First-principles data

[B3LYP+SOC] Pb7S5Se2 (space group R-3m): volume = 28.8 Å³/atom
[GGA-PBEsol] WMo3C4 (space group Pmm2): elastic Debye temperature = 765.7 K
[GGA-PBEsol] CrB-type tantalum monoboride: density of states within about 0.2 eV of the Fermi level = 0.210 states/eV per atom, mean Fermi velocity = 6.586 10⁵ m/s, Drude plasma energy (mean over directions) = 5.130 eV, resistivity times mean free path, ρλ (mean over directions) = 14.00 10⁻¹⁶ Ω m²
[PET-MAD-S 1.6 (machine-learned potential)] Sc8Se7S5 (space group C2): bulk modulus = 52 GPa
[GGA-PBEsol] SrYIn4 (space group I-4m2): volume = 28.6 Å³/atom
[r2SCAN meta-GGA] Ba2ScO3F (space group P4/nmm): volume = 16.7 Å³/atom
[SevenNet-0 (machine-learned potential)] TaNbC (space group P31m): bulk modulus = 275 GPa
[mBEEF] montroydite (mercuric oxide): calculated band gap = 1.50 eV; vs expt.: band gap = 2.19 eV (powder, photoconductivity)